Computed values

When Be<sub>2</sub>InGa<sub>3</sub>Sn<sub>2</sub>As<sub>8</sub> (#81) is calculated with r²SCAN, the theoretical density is 5.27 g cm⁻³, the energy relative to competing phases is 8 meV/atom and the cohesive energy is 3.32 eV per atom. When BiCuOSe (P4/nmm) is calculated with AMSET without the carriers' screening of phonons (r2SCAN's bands fitted to HSE06's, with spin-orbit coupling), the hole mobility at 300 K (AMSET) is 19 cm²/(V s), the AMSET-calculated p-type power factor maximized over carrier concentration at 300 K is 13.4 μW/(cm K²), the Seebeck coefficient calculated with AMSET at 300 K and a hole concentration of 10¹⁹ cm⁻³ is 402 μV K⁻¹, the p-type zT_max at 300 K for an assumed κ<sub>lat</sub> is 0.33, the AMSET hole mobility along the second-best axis at 300 K is 24 cm²/(V s) and the intrinsic hole–polar-phonon scattering rate at 300 K is 120.4 per ps. In the lab, it shows a hole mobility of 8.81 cm²/(V s) (polycrystal, 97.5% dense, 1.1e+18 carriers per cm³, 295 K, Hall mobility, AC Hall effect). When Na<sub>2</sub>GdYSe<sub>4</sub> (#166) is calculated with HSE, the calculated VBM–CBM gap is 2.71 eV. We ran Boltzmann equation in r2SCAN on K<sub>2</sub>SnTe<sub>5</sub> (#140) (temperature: 300) and found that its average lattice thermal conductivity at 300 K (r2SCAN) is 0.55 W/m-K, its 300 K lattice thermal conductivity (LTC) in the lowest-κ direction from r2SCAN Boltzmann transport calculations is 0.37 W/m-K, its ratio of κ<sub>L</sub> in the most conductive direction to that in the least conductive at 300 K (Boltzmann transport, r²SCAN) is 2.42, its mean relative spectral width of the phonon modes at 300 K from Boltzmann transport theory at the r²SCAN level is 4.30 % and its off-diagonal share of the lattice thermal conductivity at 300 K from r2SCAN Boltzmann transport is 20.00 %. When LiMgP7 (P213) is calculated with r2SCAN+rVV10, the mean atomic volume is 19.5 Å3/atom. When BaSrBiAlO<sub>6</sub> (#216) is calculated with HSE, the calculated minimum direct band gap is 1.51 eV. When MgAuZn (P4/nmm) is calculated with r²SCAN, the formation energy is -0.39 eV per atom. When MgCd<sub>2</sub>ZnO<sub>4</sub> (#74) is calculated with r²SCAN, the formation energy is -1.70 eV per atom. We ran r²SCAN on ScTiN2 (I41/amd) (spin-orbit: if heavy) and found that its ρ(300 K) for 8 nm × 8 nm wire (r2SCAN, SOC-corrected where applicable) is 29.7 micro-ohm cm. We ran r²SCAN on the (102) surface of HgZnS2 (I-42d) and found that its surface energy is 0.37 J/m2. When La2AcPo3 (P-3m1) is calculated with r2SCAN, for the best-conducting or the mean polarisation (remark: above a zero of ε1 at 1.99 eV that is too damped to count), the first plasmon energy E<sub>p</sub> (best-conducting or mean polarisation) is 10.17 eV. We ran r²SCAN on Y<sub>9</sub>Sn<sub>4</sub>Se<sub>10</sub> (#8) and found that its principal plasma energy ratio ħω_p,mid/ħω_p,max is 0.97, its integrated solar absorptance A<sub>sol</sub> of an optically flat surface is 61 %, its visible light transmission (VLT) at 200 nm film thickness is 1 %, its −ε<sub>1</sub>/ε<sub>2</sub> at 555 nm is 0.00, its optical reflectance for 555 nm light is 26 % and its reflectivity difference ΔR between polarisations at λ = 555 nm is 5 points.